Calculated properties

We ran hybrid DFT (HSE06) on Ag2ZnGeTe4 [I-42m] and found that its volume is 30.9 Å³ per atom.
When ordered Hf0.25Zr0.75Al [Cm] is calculated with DFT (PBEsol), the volume is 19.0 Å³ per atom.
When ordered Ge0.25Si0.75 [P-4m2] (+0.75% (001) biaxial strain) is calculated with DFT (r2SCAN), the volume is 20.9 Å³ per atom.
When RbSnTe2F [P21/m] is calculated with WC, the volume is 30.6 Å³ per atom.
We ran optB88-vdW on Sr2PoS [P4/mmm] and found that its volume is 34.2 Å³ per atom.
We ran EAM (force field) on WFe2Ni [P4/mmm] (at 2.5 GPa) (remark: doubtful: it relaxed to a cell whose proportions differ from the given one's by over 8%) and found that its volume is 11.9 Å³ per atom.
When L12 Ni3Sn [Pm-3m] (+1.5% biaxial strain in the (001) plane) is calculated with PET-MAD-S 1.6 (machine-learned potential), the volume is 12.7 Å³ per atom. In the lab, unstrained Ni3Sn (Pm-3m) shows a volume of 13.03 Å³/atom (diffraction).
When KNa2MgH5 [Immm] is calculated with AM05, the volume is 14.2 Å³ per atom.
When Ba2ZnAl [P4/mmm] is calculated with DFT (PBEsol), the volume is 32.7 Å³ per atom.
When CdInPS [R3m] is calculated with PET-OMAD-S (machine-learned potential), the volume is 25.1 Å³ per atom.
We ran PET-MAD-S 1.6 (machine-learned potential) on VPd2 [Immm] (-2.4% [001] uniaxial strain) and found that its volume is 13.9 Å³ per atom. Measurements on unstrained VPd2 (Immm) find a volume of 14.18 Å³/atom (diffraction).
We ran DFT (PBEsol) on Sc6BiSbPS3 [C2] and found that its volume is 19.9 Å³ per atom.